Simulation summary

## rhombohedral AgNi4Mn3O12 (R-3, No. 148)
PBE+U results
lattice constant a: 10.68 Å
lattice constant c: 6.020 Å

## monoclinic NiRbGe3O8 (C2, No. 5)
PBE+U results
lattice constant a: 9.319 Å
lattice constant b: 13.98 Å
lattice constant c: 7.582 Å
β of the conventional cell: 116.3 °

## rhombohedral Cu5Ge2 (R-3m, No. 166), (0001)-plane biaxial strain: -3.6%
PBE results
lattice constant a: 3.978 Å
lattice constant c: 20.72 Å
density: 8.123 g/cm³
mean distance to the nearest neighbour: 2.456 Å
shortest distance from Ge to its first shell of neighbours: 2.442 Å
longest distance from Ge to its first shell of neighbours: 2.892 Å

## orthorhombic In2O3 (Pbca, No. 61), (001)-plane biaxial strain: -3%
PBE results
lattice constant a: 5.421 Å
lattice constant b: 5.605 Å
lattice constant c: 16.75 Å
density: 7.247 g/cm³
mean distance to the nearest neighbour: 2.126 Å
shortest distance from O to its first shell of neighbours: 2.113 Å
experimental value: unstrained In2O3 (D5_3, Ia-3): density = 7.179 g/cm³

## cubic PtCs2I6 (Fm-3m, No. 225)
r²SCAN results
lattice constant a: 11.57 Å
density: 5.245 g/cm³
mean distance to the nearest neighbour: 3.010 Å
experimental value: a = 11.361 Å (diffraction)

## AlB2-type NbB2 (P6/mmm), -2.4% biaxial strain in the (0001) plane
PBEsol results
lattice constant a: 3.022 Å
lattice constant c: 3.360 Å
density: 7.158 g/cm³
mean distance to the nearest neighbour: 1.970 Å
shortest distance from B to its first shell of neighbours: 1.745 Å
longest distance from B to its first shell of neighbours: 1.745 Å
experimental value: unstrained NbB2 (hexagonal, P6/mmm): density = 7000 kg/m³; unstrained NbB2 (ε, hexagonal, P6/mmm): a = 3.089, c = 3.303 Å

## Cd2AlNbS6 (R3)
PBE results
lattice constant a: 6.393 Å
lattice constant c: 18.42 Å
density: 4.103 g/cm³
mean distance to the nearest neighbour: 2.414 Å

## cubic Nb4C3N (Pm-3m, No. 221)
PBEsol results
lattice constant a: 4.431 Å
density: 8.048 g/cm³
mean distance to the nearest neighbour: 2.216 Å